Sc2W3O12 (Pbcn): theory against experiment

### Volume
| source | value | notes |
|---|---|---|
| experiment | 18.16 Å³/atom | 300 K, diffraction |
| r2SCANh | 18.29 Å³/atom | calculated |
| r2SCAN+rVV10 | 17.85 Å³/atom | calculated |
| r2SCAN | 18.38 Å³/atom | calculated |
| HSE06 | 18.63 Å³/atom | calculated |

### Density
| source | value | notes |
|---|---|---|
| experiment | 4440 kg/m³, or 4.44 g/cm³ | - |
| experiment | 4.49 g/cm³ | - |
| HSE06 | 4.37 g/cm³ | calculated |
| r2SCAN+rVV10 | 4.56 g/cm³ | calculated |
| r2SCANh | 4.45 g/cm³ | calculated |
| r2SCAN | 4.43 g/cm³ | calculated |

### Formation energy
| source | value | notes |
|---|---|---|
| experiment | -4657 kJ/mol, or -2.839 eV/atom | formation enthalpy |
| HSE06 | -2.668 eV/atom | calculated |
| r2SCAN+rVV10 | -2.785 eV/atom | calculated |
| r2SCAN | -2.795 eV/atom | calculated |
| r2SCANh | -2.784 eV/atom | calculated |